## ordered CdS0.5Se0.5 [#160]
DFT (PBE) results
hole mass (harmonic mean over directions): 0.237 m_e

## TiPtSi [#62], +3% biaxial strain in the (001) plane
MACE-MPA-0 (machine-learned potential) results
energy relative to the unstrained cell: 22.09 meV/atom
mean in-plane stress, positive in tension: 7.335 GPa

## β-GaSe, -0.75% biaxial strain in the (0001) plane
PET-MAD-S 1.6+D3(BJ) (machine-learned potential) results
remark: without LO-TO splitting
top optical phonon: 307 cm⁻¹
expt.: unstrained GaSe (hexagonal layered (beta), P63/mmc): highest zone-centre phonon = 306.4 cm⁻¹ (single crystal, Raman scattering)

## cubic SrSi2, -4.5% biaxial strain in the (111) plane
PET-OMat-S (machine-learned potential) results
energy relative to the unstrained cell: 39.14 meV/atom
mean in-plane stress, positive in tension: -5.817 GPa

## Fe13Mn3 [#123], +1.5% biaxial strain in the (001) plane
DFT (PBE) results
density of states within about 0.4 eV of the Fermi level: 1.071 states/eV per atom
spin polarisation near the Fermi level: 41.81 %
largest spin moment on one atom: 2.281 μB

## ordered Ba0.5Sr0.5RuO3 [#123], -1.5% biaxial strain in the (001) plane
DFT (PBE) results
remark: doubtful
net moment: 0.36 μB per atom

## HoCoCd2Ga3 [#115]
MACE-MPA-0 (machine-learned potential) results
volume: 19.5 Å³ per atom

## GaSbSTe2 [#6]
DFT (PBEsol) results
volume: 28.2 Å³ per atom

## Sr2TiMoO6 [#87], +2% biaxial strain in the (110) plane
DFT (PBEsol) results
volume: 12.4 Å³ per atom

## In3NPAs [P3m1]
r2SCAN meta-GGA results
density of states within about 0.2 eV of the Fermi level: 0.094 states/eV per atom
shear modulus (Hill average): 29.21 GPa
Young's modulus (Hill average): 77.42 GPa
elastic constant C11: 112.3 GPa
elastic constant C12: 52.76 GPa
elastic constant C13: 47.12 GPa

## TaPtS4 [P2/m], at 6 GPa
optB88-vdW results
density of states within about 0.2 eV of the Fermi level: 0.577 states/eV per atom

## Sb2S3, sheet, -0.75% biaxial strain in its plane
DFT (PBEsol) results
mean distance to the nearest neighbour: 2.511 Å
height between the outermost atoms: 5.032 Å
shortest distance from Sb to its first shell of neighbours: 2.439 Å
longest distance from Sb to its first shell of neighbours: 2.889 Å

## YSc2In2N5 [#8]
PBE0+D3(BJ)-ATM results
calculated band gap: 3.28 eV

## Ag3Al4 [#139]
PET-OMAD-S (machine-learned potential) results
remark: without LO-TO splitting
top optical phonon: 297 cm⁻¹

## BaSrIrO4 [#107]
r2SCAN meta-GGA results
energy of formation: -2.14 eV per atom

## ordered Ga0.5Al0.5P0.5As0.5 [#156]
DFT-LDA results
mean electron mass: 0.31 electron masses